DFT results

compound, symmetry, system, method, remark, result, measured
Br2Ge4O2S, "C2/m, No. 12", -, PBEsol, -, mean atomic volume 19.9 A^3/atom, -
Cd3Sn3Se2Te4, C2/m, -, PBEsol, -, minimum optical phonon frequency ω_min at the Γ point (imaginary modes negative) 30.87 cm-1, -
AsLi3SSe3, "Cm, No. 8", -, PBEsol, -, ΔH_f -0.72 eV atom⁻¹, -
PbTe2Zn, "P-4m2, No. 115", -, EV93, -, "average high-frequency dielectric constant 8.904; n_avg (long-wavelength limit, mean over directions) 2.984", -
ScTi2Al4, I4/mmm, -, PBEsol, -, "near-Fermi-level density of states (DOS, window half-width ≈ 0.2 eV) 0.945 states/eV per atom; G_Hill 69.06 GPa; isotropic Young's modulus in the Voigt–Reuss–Hill (VRH) scheme 169.6 GPa; elastic modulus C11 171.0 GPa; elastic modulus C12 89.73 GPa; elastic modulus C13 61.89 GPa", -
CuPtSc, "I4mm, No. 107", -, PBEsol, -, K_0 144 GPa, -
In8Ni3Pd, "Pm-3m, No. 221", -, PBEsol, -, mean atomic volume 19.8 A^3/atom, -
C4Nb3Zr, "Pm-3m, No. 221", -, SevenNet-0 (machine-learned potential), -, minimum optical phonon frequency ω_min at the Γ point (imaginary modes negative) 46.29 cm-1, -
AgInTe2, "C2/m, No. 12", -, PBEsol, -, mean atomic volume 26.1 A^3/atom, AgInTe2 (I-42d): volume = 33.02 Å³/atom (diffraction)
AlGaIn2Se4, "I-42m, No. 121", -, r²SCAN, -, "near-Fermi-level density of states (DOS, window half-width ≈ 0.4 eV) 0.115 states/eV per atom; Γ-point frequency of the computational cell's topmost phonon branch 392.9 cm-1; InGaSe2–InAlSe2 mixing energy (I4/mcm endmembers as reference) 1.152 meV per atom", -
Ge3Se4O2, P1, +2.4% biaxial strain in the (010) plane, HSE06, -, calculated direct band gap 2.320 eV, -
Cu3TaTi4, "P4/mmm, No. 123", -, r²SCAN, -, mean atomic volume 15.1 A^3/atom, -
TiZr2, "I4/mmm, No. 139", fixed HfZr2 cell, optB86b-vdW, -, calculated E_gap 0.00 eV, -
α-Ti, -, "(10-10) biaxial strain, ε = +0.5%", spline MEAM (force field), -, energy difference ΔE with respect to the unstrained lattice 0.466 meV per atom; mean in-plane stress (negative in compression) 0.852 GPa, -
ZnAl2Se4, P-42m, -, HSE06, -, calculated E_gap 3.06 eV, "ZnAl2Se4 (I-4): band gap = 3.52 eV (13 K, optical energy gap)"
Nb4Ta3, "I4/mmm, No. 139", "(001) biaxial strain, ε = -2.4%", HISS+SOC, -, calculated E_gap 0.00 eV, -
Cr3N, "P6322, No. 182", "(0001) biaxial strain, ε = -3%", HSE06, -, mean atomic volume 9.4 A^3/atom, -
AlN2Ti7, "Fm-3m, No. 225", -, MS1, -, "near-Fermi-level density of states (DOS, window half-width ≈ 0.2 eV) 1.012 states/eV per atom", -
AuHf3Pt2, "P4/mmm, No. 123", -, PBEsol, -, K_0 182 GPa, -
Al2AsSb, "R3m, No. 160", -, PET-OMat-S (machine-learned potential), -, ΔH_f -0.28 eV atom⁻¹, -
Al2ScSr, "Amm2, No. 38", -, PBEsol, -, mean atomic volume 24.6 A^3/atom, -
antiperovskite HgMn3N, -, -, r²SCAN, not the ground state, density 9.410 g cm⁻³; mean NN distance 2.198 angstrom; a 4.061 angstrom; mean bond length between the Hg site and its 12 nearest neighbours 2.871 angstrom, a = 4.072 Å (295 K)
AgAuBr2Cl2, "P-1, No. 2", "(001) biaxial strain, ε = -4.5%", rVV10, -, minimum optical phonon frequency ω_min at the Γ point (imaginary modes negative) 25.85 cm-1, -
Mo5TaZr2, "I4/mmm, No. 139", -, PBEsol, -, "near-Fermi-level density of states (DOS, window half-width ≈ 0.2 eV) 0.839 states/eV per atom; G_Hill 71.06 GPa; isotropic Young's modulus in the Voigt–Reuss–Hill (VRH) scheme 190.8 GPa; elastic modulus C11 305.0 GPa; elastic modulus C12 182.8 GPa; elastic modulus C13 136.9 GPa", -
Zn7S3Te4, Imm2, +3% shear strain between [001] and [100], HSE06, -, mean NN distance 2.466 angstrom; minimum first-shell distance around S 2.352 angstrom; longest center-to-vertex distance in the S coordination polyhedron 2.494 angstrom, -
BrI2Lu, "P21/m, No. 11", -, rVV10, -, ΔH_f -1.77 eV atom⁻¹, -
Ti3NbN4, Pmm2, -, PBEsol, -, polycrystalline longitudinal sound velocity 9.198 km/s; polycrystalline transverse sound velocity 5.369 km/s; Debye temperature from elastic constants 827.8 K, -
Au4Ti, "I4/m, No. 87", "(110) biaxial strain, ε = +1.6%", PBEsol, "doubtful: the average over energy may be far from the value at the Fermi level itself, and can even change the other way", "near-Fermi-level density of states (DOS, window half-width ≈ 0.2 eV) 0.712 states/eV per atom", -
NV3, "P6322, No. 182", fixed W3N cell, PBEsol+DMFT, -, highest long-lived on-site d-electron moment in the paramagnetic (PM) phase 0.350 Bohr magnetons; largest instantaneous d-electron local moment 1.952 Bohr magnetons; quasiparticle mass enhancement factor m*/m_b 1.486, -
As2Ga5InP4, "P1, No. 1", -, HSE06, -, calculated E_gap 1.82 eV, -
ScTa5, "P-62m, No. 189", -, r²SCAN, -, "near-Fermi-level density of states (DOS, window half-width ≈ 0.2 eV) 1.093 states/eV per atom", -
NiSb2, "Fm-3m, No. 225", fixed PtSb2 cell, SevenNet-l3i5 (machine-learned potential), without LO-TO splitting, highest-frequency Γ mode without LO–TO splitting 32 cm-1, -